Calculated properties

ZrZn3 (#221) was studied in GGA-PBE, where its cell volume per atom equals 16.9 A^3/atom.
Ta2Se8I (#97) was studied in PET-MAD-S 1.6 (machine-learned potential), where its E_f equals -0.62 eV per atom.
Within GGA-PBEsol, ScGa3O6 (#8) ((001)-plane biaxial strain: +2%) is found to have a strain energy of 8.139 meV atom⁻¹ and a mean in-plane normal stress in the tension-positive convention of 6.087 GPa.
Within GGA-PBE, Hf3W3Al2C4 (#164) is found to have a lowest optical phonon frequency at Γ (imaginary shown as negative) of 46.79 cm⁻¹.
BiSbTe3 (#160) (-2.25% (0001) biaxial strain, out-of-plane dimension fixed) was studied in PBE+D3(BJ) (remark: without LO-TO splitting), where its maximum zone-center phonon frequency (no LO-TO splitting) equals 166 cm⁻¹. Experiment gives unstrained BiSbTe3 (alloy, R-3m) a highest zone-centre phonon of 155.5 cm⁻¹ (Raman).
AuIn (#123) was studied in GGA-PBEsol, where its density of states within about 0.2 eV of the Fermi energy equals 0.421 states/eV per atom.
Within rev-vdW-DF2, PbSi4C4Sn (P3m1) is found to have a calculated band gap Eg of 0.00 eV.
Mg2Hg3Zn3S8 (P3m1) was studied in GGA-PBE, where its average electron effective mass equals 0.12 m_e.
Within PBE+D3(BJ), MgAl2SnO6 (#164) is found to have a theoretical density of 4.317 g/cm^3, an average distance from each atom to its closest neighbor of 1.890 Å, a unit-cell parameter a of 3.100 Å, a c of 13.54 Å and a Mg-site bond length averaged over the 6 nearest neighbours of 2.100 Å.
Within GGA-PBEsol, ordered MgS0.5Se0.5 (#115) (under uniaxial strain of +0.8% in the [001] direction) is found to have an average lateral strain of -0.332 %.
Ti2SiGe (Pmmm) (+3% shear strain between [010] and [001]) was studied in r²SCAN, where its density of states within about 0.2 eV of the Fermi energy equals 0.524 states/eV per atom, its strain energy equals -0.759 meV atom⁻¹ and its τ_shear equals -0.391 GPa.
Within GGA-PBEsol, Ta4N5 (#87) ((110)-plane biaxial strain: +1%) is found to have a cell volume per atom of 11.2 A^3/atom.
Cd3MgZn2O6 (P31m) (-1% uniaxial strain along [11-20]) was studied in GGA-PBEsol, where its lowest optical phonon frequency at Γ (imaginary shown as negative) equals 67.36 cm⁻¹.
Within GGA-PBEsol, TaW4 (C2/m) (-2.4% biaxial strain in the (001) plane) is found to have a density of states within about 0.2 eV of the Fermi energy of 0.390 states/eV per atom, a strain energy of 31.24 meV atom⁻¹ and a mean in-plane normal stress in the tension-positive convention of -12.90 GPa.
Within GGA-PBEsol, BaSrTi2O6 (P4mm) (+1.6% uniaxial strain along [110]) is found to have a strain energy of 2.434 meV atom⁻¹ and a σ (uniaxial, tension positive) of 4.274 GPa.
fcc silver (under uniaxial strain of +2.4% in the [110] direction) was studied in GGA-PBEsol (remark: doubtful: the differences between the cells may be largely numerical noise or rounding), where its density of states within about 0.2 eV of the Fermi energy equals 0.280 states/eV per atom and its mean Fermi speed equals 13.82 10⁵ m/s.
Within DFT-LDA, YFe2CoH6 (Amm2) is found to have a density of states within about 0.2 eV of the Fermi energy of 0.640 states/eV per atom, a spin polarization near the Fermi level of -52.98 % and a maximum spin magnetic moment on a single atom of 1.379 μ_B.
Within Stillinger-Weber (force field), Cd6SSe5 (#156) is found to have a C44 of 30.30 GPa, a polycrystalline Poisson's ratio ν (Hill average) of 0.251, a longitudinal sound velocity vl (polycrystalline) of 4.190 km s⁻¹, an aggregate shear-wave velocity VS of 2.417 km s⁻¹ and a Debye temperature derived from elastic moduli of 265.6 K.
Within GGA-PBE, hexagonal gallium phosphide (under uniaxial strain of +1.2% in the [11-20] direction) is found to have a lowest optical phonon frequency at Γ (imaginary shown as negative) of 76.70 cm⁻¹.
Hg3Zn3P4 (P-43m) was studied in GGA-PBE, where its cell volume per atom equals 21.9 A^3/atom.
Zr2Co2AsSb (R3m) was studied in PET-OMat-S (machine-learned potential) (remark: without LO-TO splitting), where its maximum zone-center phonon frequency (no LO-TO splitting) equals 254 cm⁻¹.
ordered In0.5Ga0.5S (#187) was studied in PBE+D3(BJ), where its E_f equals -0.64 eV per atom.
B2 MgAg (#221) (at 4 GPa) was studied in EAM (force field), where its cell volume per atom equals 18.8 A^3/atom. Experiment gives MgAg (Pm-3m) at ambient pressure a volume of 18.16 Å³/atom (diffraction).
Ni4Zn2Ga7 (#12) was studied in GGA-PBE, where its maximum spin magnetic moment on a single atom equals 0.000 μ_B.